Q: What does r²SCAN give for Sr2AgZn (Amm2)?
A: The shear modulus is 12 GPa and the Young's modulus is 30 GPa.

Q: What does r²SCAN+rVV10 give for Cd at an interstitial site in Hg1 Mg1 S1 Se1 (R3m, no. 160)?
A: The change of the cell's net moment with one Cd atom added is 0.00 μB.

Q: What does r²SCAN+U give for Ge1 O9 V3 (P$\bar{1}$, no. 2)?
A: The density is 3.48 g/cm³ and the energy above competing phases is 55 meV/atom.

Task: estimate the RPBE result for the (0 1 0) facet of As3 Ge2 Li1 (Cc, no. 9) (remark: relaxed again to a volume 9% larger than its try's).
Answer: adsorption energy of H by RPBE -0.24 eV

Q: What does r²SCAN give for melilite-type Ba$_{2}$MgGe$_{2}$O$_{7}$?
A: The formation energy is -2.60 eV/atom.

Task: estimate the RPBE result for the (1 0 0) facet of Ge1 Ni1 Sb1 (P2$_{1}$/c, no. 14).
Answer: adsorption energy of H by RPBE 0.09 eV, adsorption energy of OH by RPBE 0.38 eV and adsorption energy of H less that of OH by RPBE -0.28 eV

Q: What does r²SCAN give for the (10$\bar{1}$4) facet of Ag17 As1 Pt9 (R3m, no. 160)?
A: The surface energy is 1.23 J/m2.

Q: What does HSE06 give for In1 O6 Sr2 Ta1 (I4/m, no. 87)?
A: The computed least direct gap is 5.92 eV.
Experimentally, In1 O6 Sr2 Ta1 (P21/c) has a band gap of 3.84 eV (powder, diffuse reflectance).

Task: estimate the r²SCAN result for the (10$\bar{1}$0) facet of Al1 Pd6 (R$\bar{3}$m, no. 166).
Answer: surface energy 1.61 J/m2

Task: estimate the r²SCAN+rVV10 result for BiSbTe2 (P3m1).
Answer: volume 34.4 Å³/atom

Task: estimate the r²SCAN result for the (3 1 1) facet of L21 Ir$_{2}$MnGa.
Answer: surface energy 2.45 J/m2

Q: What does r²SCAN+rVV10 give for the (011) surface of In4Te3 (Pnnm) (remark: perhaps lowered by a distortion)?
A: The surface energy is 0.43 J/m2.

Q: What does HSE06 give for Rb2TiO3 (Cmce)?
A: The net magnetic moment is 0.00 μB/atom.

Q: What does r²SCAN give for ordered Hf$_{0.25}$Ti$_{0.75}$N (Pm$\bar{3}$m, no. 221)?
A: The volume is 10.1 Å³/atom.

Task: estimate the r²SCAN result for As2 Ca1 Mg2 (P$\bar{3}$m1, no. 164).
Answer: net magnetic moment 0.00 μB/atom

Task: estimate the r²SCAN result for H at an interstitial site in Ge1 Zr3 (P4$_{2}$/n, no. 86).
Answer: binding energy of one added H atom 1.03 eV, volume that one added H atom takes up 1.9 Å³ and change of the cell's net moment with one H atom added 0.46 μB